DFT-r2SCAN run on Ti8ZnPt3 (space group C2/m, No. 12) finished: E_form = -0.62 eV/atom
DFT-r2SCAN run on GeS2 (space group I-42d, No. 122) finished: E_form = -0.41 eV/atom; vs measured: GeS2 (P21/c): formation enthalpy = -125 kJ/mol (at 298 K, by fluorine bomb calorimetry)
TPSS run on Ag2GeTe3 (space group Imm2, No. 44) (remark: doubtful: it includes the strain energy of another functional's geometry) finished: E_form = 0.00 eV/atom
DFT-r2SCAN run on Sn3C3Si2 (space group P3m1) finished: E_form = 0.74 eV/atom
DFT-PBEsol run on Cd5SSe2Te2 (space group R3m, No. 160) finished: E_form = -0.39 eV/atom
BEEF-vdW run on Zr3GeO8 (space group Pmmm, No. 47) finished: E_form = -2.92 eV/atom
PET-MAD-S 1.6+D3(BJ) (machine-learned potential) run on LiH4WNS4 (space group I-4, No. 82) finished: E_form = -0.65 eV/atom
DFT-PBEsol run on BaAg2Br8 (space group I422, No. 97) finished: E_form = -0.82 eV/atom
DFT-HSE06 run on Rb3La3S3Te2Se (space group Cm, No. 8) finished: E_form = -1.92 eV/atom
PET-OMAD-S (machine-learned potential) run on Ge3N4 (space group P31c, No. 159) finished: E_form = -0.20 eV/atom; vs measured: Ge3N4 (phase not stated): formation enthalpy = -15.7 kcal/mol (298 K)
rSCAN run on MgOBr (space group C2/m, No. 12) (remark: doubtful: it includes the strain energy of another functional's geometry) finished: E_form = -1.72 eV/atom
DFT-r2SCAN run on CaCd2PdPt (space group Cmcm) finished: E_form = -0.55 eV/atom
DFT-r2SCAN run on Li4HgSb2 (space group R-3m) finished: E_form = -0.54 eV/atom
optB88-vdW run on MoRh2 (space group Cmcm, No. 63) finished: E_form = -0.23 eV/atom
HSE06+D3(BJ) run on BiSe2S3F (space group P1, No. 1) finished: E_form = -0.46 eV/atom
RPA@r2SCAN run on HfNi2Si2 (space group I4/mmm, No. 139) finished: E_form = -0.65 eV/atom
DFT-HSE06 run on Ba3GaO (space group Pm-3m, No. 221) finished: E_form = -1.17 eV/atom
BLYP run on Ga3AlNAs3 (space group Pmm2) (remark: doubtful: it includes the strain energy of another functional's geometry) finished: E_form = -0.27 eV/atom
DFT (LDA) run on BeHg5Se4Te2 (space group P3m1, No. 156) finished: E_form = -0.15 eV/atom
DFT-HSE06 run on Mg4Sn3GeAs8 (space group P1, No. 1) (remark: doubtful: two programs disagree under PBEsol) finished: E_form = -0.38 eV/atom
vdW-DF-cx run on ZnSnAsSb (space group I212121, No. 24) (remark: doubtful: it includes the strain energy of another functional's geometry) finished: E_form = 0.00 eV/atom
mBEEF run on TiNi5P (space group P4/mmm) finished: E_form = -0.47 eV/atom
DFT (LDA) run on ZrTiPdPtSi2 (space group I212121, No. 24) finished: E_form = -0.89 eV/atom
DFT-r2SCAN run on MgOsO4 (space group P2/c, No. 13) finished: E_form = -1.69 eV/atom